First-principles data

Measurements on unstrained Zr (P63/mmc) find a volume of 23.28 Å³/atom (diffraction). ADP (force field) predicts that α-Zr ((0001)-plane biaxial strain: -3.6%) has an average volume per atom of 22 Å³ per atom. As measured, MnSe (Fm-3m) has a volume of 20.66 Å³/atom (diffraction). GGA-PBE predicts that cubic manganese selenide (MnSe) (Fm-3m) (remark: not the ground state) has an average volume per atom of 19 Å³ per atom. GGA-PBEsol predicts that orthorhombic Fe-Co compound Fe3Co (Imm2) (remark: doubtful) has an average volume per atom of 10 Å³ per atom. Experiment gives unstrained SrSnO3 (Pnma) a volume of 13.13 Å³/atom (diffraction). PET-OMat-S (machine-learned potential) gives tetragonal SrSnO3 (+0.75% [001] uniaxial strain) an average volume per atom of 14 Å³ per atom. PBE+U predicts that orthorhombic barium cobalt gallium oxide (Ba2CoGaO5) (Ima2) has an average volume per atom of 15 Å³ per atom. PBE+D3(BJ) predicts that trigonal In2PI (P3m1) (at 4.5 gigapascals) has an average volume per atom of 25 Å³ per atom. GGA-PBE gives rhombohedral lanthanum iron aluminum oxide (La2FeAlO6) (R-3) ((0001)-plane biaxial strain: +1.5%) (remark: not the ground state) an average volume per atom of 12 Å³ per atom. PBE+D3(BJ) predicts that orthorhombic ordered W0.75Mo0.25Se2 (Pmm2) ((010)-plane biaxial strain: -1%) has an average volume per atom of 19 Å³ per atom. optB86b-vdW gives trigonal Co-Cu-Sn compound CoCuSn2 (P-3m1) ((11-20)-plane biaxial strain: -1.6%) an average volume per atom of 17 Å³ per atom. SevenNet-0 (machine-learned potential) predicts that monoclinic ordered Ge0.25Si0.75 (Cm) has an average volume per atom of 21 Å³ per atom. Experimentally, unstrained GaP (F-43m) has a volume of 20.24 Å³/atom (diffraction). GGA-PBEsol predicts that 2H-GaP ((11-20)-plane biaxial strain: +3%) has an average volume per atom of 21 Å³ per atom. SevenNet-0 (machine-learned potential) predicts that Ca2HfZrO6 (P4/mmm) has an average volume per atom of 14 Å³ per atom. PET-OMat-S (machine-learned potential) predicts that orthorhombic Mn-Pd-Ni compound Mn2PdNi5 (Pmmm) has an average volume per atom of 12 Å³ per atom. GGA-PBEsol gives Sr2TiPbO6 (P4/mmm) an average volume per atom of 13 Å³ per atom. In the lab, unstrained AgGaS2 (I-42d) shows a volume of 21.15 Å³/atom (diffraction). PBE+D3 gives tetragonal AgGaS2 ((001)-plane biaxial strain: +2%) an average volume per atom of 21 Å³ per atom. CHGNet 0.3.0 (machine-learned potential) predicts that InGaZnO4 (R3m) (-1.5% uniaxial strain along [0001]) has an average volume per atom of 12 Å³ per atom. r2SCAN meta-GGA predicts that Li2TlSe2 (I4/mmm) has an average volume per atom of 22 Å³ per atom. r2SCAN meta-GGA predicts that orthorhombic ordered Ge0.25Si0.75O2 (Fmm2) has an average volume per atom of 18 Å³ per atom. Experimentally, Ca (Fm-3m) at ambient pressure has a volume of 43.63 Å³/atom (299 K, diffraction). MEAM (force field) gives fcc Ca (at 2 gigapascals) an average volume per atom of 40 Å³ per atom. SevenNet-l3i5 (machine-learned potential) gives monoclinic indium gallium aluminum arsenide (InGaAlAs3) (Cm) an average volume per atom of 26 Å³ per atom. Stillinger-Weber (force field) gives CdZnSe2 (P-4m2) an average volume per atom of 25 Å³ per atom. GGA-PBE gives C14 Laves phase Be2Cr ((10-10)-plane biaxial strain: -0.8%) (remark: doubtful) an average volume per atom of 9 Å³ per atom. Experimentally, ZnAu (Pm-3m) has a volume of 16.23 Å³/atom (diffraction). AM05 predicts that CsCl-type ZnAu has an average volume per atom of 15 Å³ per atom. In the lab, SiO2 (P3221) shows a volume of 12.56 Å³/atom (diffraction). WC predicts that monoclinic SiO2 (C2) has an average volume per atom of 17 Å³ per atom. rev-vdW-DF2 gives GeSiCSn (Pmm2) (at 4.5 GPa) an average volume per atom of 18 Å³ per atom. GGA-PBE gives Al6P2As3Sb (Cm) an average volume per atom of 24 Å³ per atom. MACE-MPA-0 (machine-learned potential) gives monoclinic hafnium nickel silicide (HfNiSi4) (P2/c) an average volume per atom of 15 Å³ per atom. GGA-PBE gives trigonal InSc2BN4 (P3m1) an average volume per atom of 13 Å³ per atom. Stillinger-Weber (force field) predicts that rhombohedral ordered Hg0.5Zn0.5S0.5Te0.5 (R3m) (at 4 gigapascals) has an average volume per atom of 25 Å³ per atom. PET-OMat-S (machine-learned potential) gives Ti6VC2N5 (R3m) (+1.5% biaxial strain in the (0001) plane) an average volume per atom of 10 Å³ per atom. GGA-PBEsol gives tetragonal lithium tungsten oxide (Li4WO4) (I4/m) an average volume per atom of 10 Å³ per atom. Experiment gives unstrained Bi2Se2Te (R-3m) a volume of 29.43 Å³/atom (diffraction). PET-MAD-S 1.6+D3(BJ) (machine-learned potential) gives skippenite (Bi2Se2Te) (R-3m) (+1.6% [11-20] uniaxial strain) an average volume per atom of 31 Å³ per atom.